Simulation summary

Within HSE06, Cs3Ag3Sb2 in R-3m, #166 is found to have a theoretical minimum direct band gap of 1.97 eV.

K2Na2BeP2 in R-3m, #166 was studied in HSE06, where its theoretical minimum direct band gap equals 2.06 eV.

Within HSE06, BaO in P63/mmc is found to have a theoretical minimum direct band gap of 3.75 eV. In experiments on BaO (NaCl type, Fm-3m), the smallest direct gap is 3.98 eV (single crystal, 2 K, direct gap at X point).

Li3SbO4 in I4/mmm was studied in r2SCAN, where its theoretical minimum direct band gap equals 3.12 eV.

Within HSE06, BaPbCl2F2 in P4mm, #99 is found to have a theoretical minimum direct band gap of 5.35 eV.

KVMoO6 in P-1, #2 was studied in HSE06, where its theoretical minimum direct band gap equals 4.06 eV.

Within HSE06, PbPdSi(P2O7)2 in P21/m, #11 is found to have a theoretical minimum direct band gap of 4.25 eV.

Within HSE06, Li8PbO6 in R-3, #148 is found to have a theoretical minimum direct band gap of 4.37 eV, a crystal density of 4.37 g/cm^3 and a ΔE vs. competing phases of 2 meV/atom.

Within HSE06, Cd3O2Cl2 in P21/c, #14 is found to have a theoretical minimum direct band gap of 2.87 eV.

Within r2SCAN, ScAlCO in P3m1, #156 is found to have a theoretical minimum direct band gap of 2.79 eV.

Within HSE06, TmOI in P4/nmm (remark: 4f levels left out) is found to have a theoretical minimum direct band gap of 4.61 eV.

Within HSE06, layered hexagonal AlN is found to have a theoretical minimum direct band gap of 4.77 eV, a crystal density of 3.52 g/cm^3 and a ΔE vs. competing phases of 107 meV/atom. Experimentally, AlN (F-43m) has a smallest direct gap of 5.93 eV (film, spectroscopic ellipsometry). Experimentally, AlN (P63mc) has a density of 3.3 g/cm³ (ceramic, 99% purity).

CsY(TeO3)2 in P-3, #147 was studied in HSE06, where its theoretical minimum direct band gap equals 4.87 eV.

Within r²SCAN+rVV10, Ga(NH3)H3 in R3m is found to have a theoretical minimum direct band gap of 5.32 eV.

Within HSE06, BaAg2Te2 in Pnma is found to have a theoretical minimum direct band gap of 1.47 eV.

Within HSE06, CuInSi2As4 in I-4 is found to have a theoretical minimum direct band gap of 1.35 eV, a crystal density of 4.96 g/cm^3 and a ΔE vs. competing phases of -11 meV/atom.

WO2F2 in Fmm2, #42 was studied in HSE06, where its theoretical minimum direct band gap equals 5.45 eV.

Within r2SCAN, BaHfS3 in P63mc, #186 is found to have a theoretical minimum direct band gap of 0.49 eV.

Within HSE06+D3, KZnHF2 in P4/mmm is found to have a theoretical minimum direct band gap of 5.08 eV, a crystal density of 3.85 g/cm^3 and a ΔE vs. competing phases of 79 meV/atom.

Within HSE06, Bi2HgO4 in C2/m, #12 is found to have a theoretical minimum direct band gap of 3.39 eV.

Within HSE06, SeO2 in P41212, #92 is found to have a theoretical minimum direct band gap of 3.87 eV.

Within HSE06, W2KrS4 in P-6m2, #187 is found to have a theoretical minimum direct band gap of 2.32 eV.

Within HSE06, TlThNS in P-3m1, #164 is found to have a theoretical minimum direct band gap of 2.57 eV and a crystal density of 8.24 g/cm^3.

β-HfMo2O8 was studied in HSE06, where its theoretical minimum direct band gap equals 4.45 eV.